DFT results

tetragonal perovskite barium metatitanate, (001) biaxial strain, ε = +1.5% by DFT-PBE -> atomic volume 13.6 Å^3/atom; vs experimental value: unstrained BaTiO3 (P4mm): volume 12.86 Å³/atom (diffraction)
FeAs (iron monoarsenide) in F-43m by DFT (LDA) -> atomic volume 16.8 Å^3/atom; vs experimental value: FeAs (Pnma): volume 13.81 Å³/atom (diffraction)
Ta$_{2}$WN$_{3}$ in P-6, uniaxial strain ∥ [0001]: -1.5% by PET-OMAD-S (machine-learned potential) -> atomic volume 10.9 Å^3/atom
Mg$_{4}$CaO$_{5}$ in Immm by SevenNet-l3i5+D3(BJ) (machine-learned potential) -> atomic volume 10.3 Å^3/atom
Ba$_{2}$Ni$_{5}$Ge$_{4}$ in C2/m, (010) biaxial strain, ε = +1.6% by DFT-PBEsol -> atomic volume 18.9 Å^3/atom
RbLaMoO$_{5}$ in P4/nmm, P = 3 GPa by vdW-DF-C09 -> atomic volume 15.9 Å^3/atom
α-SnS in Pnma by rVV10 -> atomic volume 25.9 Å^3/atom; vs experimental value: volume 24.31 Å³/atom (diffraction)
Ta2O5 in Pmmn by SevenNet-0+D3(BJ) (machine-learned potential) (remark: doubtful) -> atomic volume 14.0 Å^3/atom; vs experimental value: Ta2O5 (Pmmm): volume 12.73 Å³/atom (diffraction)
Mg$_{3}$ZnO$_{4}$ in P-6m2 by DFT (r2SCAN) -> atomic volume 11.0 Å^3/atom
ScBAl2N4 in P-42m by DFT-PBE -> atomic volume 10.3 Å^3/atom
Mg$_{2}$CdHgTe$_{4}$ in Cm, (001) biaxial strain, ε = -0.75% by RPBE -> atomic volume 36.9 Å^3/atom
Co3Pd2Ge2Si3 in Cmmm by SevenNet-l3i5 (machine-learned potential) -> atomic volume 13.9 Å^3/atom
LiNbO$_{3}$ (lithium metaniobate) in R3m by DFT-PBE -> atomic volume 12.7 Å^3/atom; vs experimental value: LiNbO3 (R3c): volume 10.62 Å³/atom (293 K, diffraction)
Ge (germanium) in Ia-3 by PET-OMAD-S (machine-learned potential) -> atomic volume 20.9 Å^3/atom; vs experimental value: Ge (Fd-3m): volume 22.64 Å³/atom (298 K, diffraction)
CdSnO$_{2}$ in P4mm by vdW-DF-cx (remark: doubtful: it relaxed to a cell whose proportions differ from the given one's by over 8%) -> atomic volume 16.8 Å^3/atom
YSc$_{2}$InN$_{4}$ in Pmmm, (100) biaxial strain, ε = +1% by MACE-MPA-0 (machine-learned potential) -> atomic volume 12.9 Å^3/atom